Calculated properties

SevenNet-l3i5 (machine-learned potential) gives GaAl3O6 in R3 a V/N of 9.1 A^3/atom.
GGA-PBEsol predicts that O6Pb2SSe in #6 has a V/N of 15.0 A^3/atom.
rev-vdW-DF2 gives AlB$_3$N$_4$ in Imm2, orthorhombic a V/N of 10.1 A^3/atom.
GGA-PBEsol gives MnNiP2 in P-3m1 a V/N of 12.2 A^3/atom.
DFT-LDA predicts that ScLa in P4/mmm, tetragonal (biaxial ε$_∥$ = +2%, (001) plane) has a V/N of 27.7 A^3/atom.
GGA-PBE predicts that ordered Ga$_{0.5}$Al$_{0.25}$In$_{0.25}$Sb in Pmm2, orthorhombic has a V/N of 31.7 A^3/atom.
Measurements on FeCl2 (R-3m) find a volume of 21.91 Å³/atom (diffraction). vdW-DF predicts that CdI2-type FeCl$_2$ has a V/N of 22.8 A^3/atom.
In experiments on SiSe2 (Ibam), the volume is 28.25 Å³/atom (diffraction). rev-vdW-DF2 predicts that orthorhombic SiSe$_2$ in Ibam, orthorhombic has a V/N of 27.7 A^3/atom.